{"compound": "Li2TaNbO6", "space_group": "R-3, rhombohedral", "method": "MACE-MPA-0 (machine-learned potential)", "elastic constant C44 [GPa]": 105.4}
{"compound": "Cu6S5Se", "space_group": "P3m1, trigonal", "method": "MACE-MPA-0 (machine-learned potential)", "elastic constant C44 [GPa]": 16.99}
{"compound": "AgSn2As2", "space_group": "R-3m", "method": "PET-MAD-S 1.6 (machine-learned potential)", "elastic constant C44 [GPa]": 4.00, "Poisson's ratio from the Hill-averaged bulk and shear moduli": 0.400}
{"compound": "BaSrZn2Ge2", "space_group": "P-6m2, hexagonal", "method": "MACE-MPA-0 (machine-learned potential)", "elastic constant C44 [GPa]": 23.14}
{"compound": "wurtzite AlSb", "method": "MACE-MPA-0 (machine-learned potential)", "elastic constant C44 [GPa]": 22.46, "Poisson's ratio from the Hill-averaged bulk and shear moduli": 0.297, "Vickers hardness (empirical model) [GPa]": 3.664, "aggregate compressional wave velocity VP [km/s]": 4.510, "polycrystalline transverse sound velocity [km/s]": 2.425, "Debye temperature from elastic constants [K]": 259.6, "experiment": "AlSb (F-43m): Poisson's ratio 0.268 (isotropic average of measured elastic constants), longitudinal speed of sound 4.91 km/s, transverse speed of sound 2.84 km/s, Debye temperature 292 K (referred to 0 K); AlSb (sphalerite, F-43m): microindentation hardness 400 kgf/mm² (50 g load)"}
{"compound": "WReO6", "space_group": "P4/mbm, tetragonal", "method": "PET-OMAD-S (machine-learned potential)", "elastic constant C44 [GPa]": 64.40}
{"compound": "BAl3P2As2", "space_group": "P3m1, trigonal", "method": "GFN1-xTB (tight binding)", "elastic constant C44 [GPa]": 28.47, "Poisson's ratio from the Hill-averaged bulk and shear moduli": 0.304, "Vickers hardness (empirical model) [GPa]": 5.599, "aggregate compressional wave velocity VP [km/s]": 6.336, "polycrystalline transverse sound velocity [km/s]": 3.365, "Debye temperature from elastic constants [K]": 417.8}
{"compound": "In5Ga2PAs6", "space_group": "R3m", "method": "SevenNet-0 (machine-learned potential)", "elastic constant C44 [GPa]": 18.34}
{"compound": "Al3N2P", "space_group": "P3m1, trigonal", "method": "PET-OMat-S (machine-learned potential)", "elastic constant C44 [GPa]": 6.40, "Poisson's ratio from the Hill-averaged bulk and shear moduli": 0.396, "Vickers hardness (empirical model) [GPa]": 4.318}
{"compound": "CuAu-ordered Ga2SbAs", "space_group": "P-4m2", "method": "DFT (PBE)", "elastic constant C44 [GPa]": 40.60, "Poisson's ratio from the Hill-averaged bulk and shear moduli": 0.238, "Vickers hardness (empirical model) [GPa]": 4.918, "aggregate compressional wave velocity VP [km/s]": 4.267, "polycrystalline transverse sound velocity [km/s]": 2.502, "Debye temperature from elastic constants [K]": 275.9}
{"compound": "ZnIn6GeN8", "space_group": "P3m1", "method": "SevenNet-0 (machine-learned potential)", "elastic constant C44 [GPa]": 46.09}
{"compound": "PbGe2Te3", "space_group": "P-3m1, trigonal", "method": "PET-MAD-S 1.6 (machine-learned potential)", "elastic constant C44 [GPa]": 47.01, "Poisson's ratio from the Hill-averaged bulk and shear moduli": 0.231, "aggregate compressional wave velocity VP [km/s]": 3.455, "polycrystalline transverse sound velocity [km/s]": 2.043, "Debye temperature from elastic constants [K]": 218.3}
{"compound": "Hf2ZrTiN4", "space_group": "R3m, rhombohedral", "method": "SevenNet-0 (machine-learned potential)", "elastic constant C44 [GPa]": 137.6, "Poisson's ratio from the Hill-averaged bulk and shear moduli": 0.333, "aggregate compressional wave velocity VP [km/s]": 6.346, "polycrystalline transverse sound velocity [km/s]": 3.175, "Debye temperature from elastic constants [K]": 472.3}
{"compound": "Hf3Si3N8", "space_group": "R-3m, rhombohedral", "method": "PET-OMat-S (machine-learned potential)", "elastic constant C44 [GPa]": 122.7, "Poisson's ratio from the Hill-averaged bulk and shear moduli": 0.256, "aggregate compressional wave velocity VP [km/s]": 7.196, "polycrystalline transverse sound velocity [km/s]": 4.120, "Debye temperature from elastic constants [K]": 613.3}
{"compound": "InGa2P2As", "space_group": "I-4m2, tetragonal", "method": "PET-OMat-S (machine-learned potential)", "elastic constant C44 [GPa]": 46.92}
{"compound": "HfGeO4", "space_group": "P-421m", "method": "MACE-MPA-0+D3(BJ) (machine-learned potential)", "elastic constant C44 [GPa]": 107.9, "Poisson's ratio from the Hill-averaged bulk and shear moduli": 0.281}
{"compound": "CoPdNiSi6", "space_group": "P3m1", "method": "MACE-MPA-0 (machine-learned potential)", "elastic constant C44 [GPa]": 44.50, "Poisson's ratio from the Hill-averaged bulk and shear moduli": 0.381, "aggregate compressional wave velocity VP [km/s]": 6.651, "polycrystalline transverse sound velocity [km/s]": 2.914, "Debye temperature from elastic constants [K]": 404.6}
{"compound": "face-centered cubic Ti", "method": "DFT (PBEsol)", "elastic constant C44 [GPa]": 59.81, "Poisson's ratio from the Hill-averaged bulk and shear moduli": 0.351, "aggregate compressional wave velocity VP [km/s]": 5.890, "polycrystalline transverse sound velocity [km/s]": 2.819, "Debye temperature from elastic constants [K]": 369.4, "experiment": "Ti (P63/mmc): Poisson's ratio 0.34 (>99% purity), longitudinal speed of sound 6.1 km/s (isotropic), transverse speed of sound 3182 m/s (293 K); Ti (phase not stated): Debye temperature 420 K (calorimetric, from low-temperature heat capacity)"}
{"compound": "rhombohedral GeSe", "method": "DFT (LDA)", "elastic constant C44 [GPa]": 49.38, "Poisson's ratio from the Hill-averaged bulk and shear moduli": 0.216, "aggregate compressional wave velocity VP [km/s]": 4.218, "polycrystalline transverse sound velocity [km/s]": 2.538, "Debye temperature from elastic constants [K]": 301.1}
{"compound": "In3P2Sb", "space_group": "I-4m2, tetragonal", "method": "MACE-MPA-0 (machine-learned potential)", "elastic constant C44 [GPa]": 30.07, "Poisson's ratio from the Hill-averaged bulk and shear moduli": 0.323, "Vickers hardness (empirical model) [GPa]": 3.396, "aggregate compressional wave velocity VP [km/s]": 4.168, "polycrystalline transverse sound velocity [km/s]": 2.133, "Debye temperature from elastic constants [K]": 230.1}
{"compound": "bcc Na", "method": "AM05", "elastic constant C44 [GPa]": 7.04, "Poisson's ratio from the Hill-averaged bulk and shear moduli": 0.295, "experiment": "C44 4.19 GPa (single crystal, 299 K, low reliability), Poisson's ratio 0.361 (Voigt-Reuss-Hill average of measured elastic constants)"}
{"compound": "Sn2ZnSeTe2", "space_group": "P-3m1", "method": "PET-OMAD-S (machine-learned potential)", "elastic constant C44 [GPa]": 20.92}
{"compound": "Zr2Ru2AsP", "space_group": "P-6", "method": "MACE-MPA-0 (machine-learned potential)", "elastic constant C44 [GPa]": 94.48}
{"compound": "TiGaAl", "space_group": "I41md, tetragonal", "method": "PET-OMAD-S (machine-learned potential)", "elastic constant C44 [GPa]": 69.57}
{"compound": "Ti2VTa2C5", "space_group": "R-3m", "method": "PET-OMAD-S (machine-learned potential)", "elastic constant C44 [GPa]": 199.2, "Poisson's ratio from the Hill-averaged bulk and shear moduli": 0.240, "aggregate compressional wave velocity VP [km/s]": 7.326, "polycrystalline transverse sound velocity [km/s]": 4.286, "Debye temperature from elastic constants [K]": 655.1}
{"compound": "LaYAl2O6", "space_group": "P4/mmm, tetragonal", "method": "MACE-MPA-0 (machine-learned potential)", "elastic constant C44 [GPa]": 135.9}
{"compound": "MgSnN2", "space_group": "R3m, rhombohedral", "method": "MACE-MPA-0 (machine-learned potential)", "elastic constant C44 [GPa]": 46.55}
{"compound": "PrVO2S", "space_group": "P4/mmm", "method": "PET-OMat-S (machine-learned potential)", "elastic constant C44 [GPa]": 23.71, "Poisson's ratio from the Hill-averaged bulk and shear moduli": 0.311, "aggregate compressional wave velocity VP [km/s]": 6.004, "polycrystalline transverse sound velocity [km/s]": 3.142, "Debye temperature from elastic constants [K]": 421.4}
{"compound": "ordered Sc0.5Ga0.5N", "space_group": "P4/mmm, tetragonal", "system": "with the lattice vectors of ScInN2", "method": "PET-OMat-S (machine-learned potential)", "elastic constant C44 [GPa]": 131.3}
{"compound": "ScHf3Al12", "space_group": "P4mm, tetragonal", "method": "SevenNet-l3i5 (machine-learned potential)", "elastic constant C44 [GPa]": 28.70}
{"compound": "Mn6Co2CN", "space_group": "P4/mmm, tetragonal", "method": "PET-OMat-S (machine-learned potential)", "elastic constant C44 [GPa]": 44.41, "Poisson's ratio from the Hill-averaged bulk and shear moduli": 0.278, "aggregate compressional wave velocity VP [km/s]": 5.126, "polycrystalline transverse sound velocity [km/s]": 2.841, "Debye temperature from elastic constants [K]": 424.4}
{"compound": "Ni2AgSn", "space_group": "Fm-3m, cubic", "method": "DFT (PBE)", "elastic constant C44 [GPa]": 68.03, "Poisson's ratio from the Hill-averaged bulk and shear moduli": 0.396}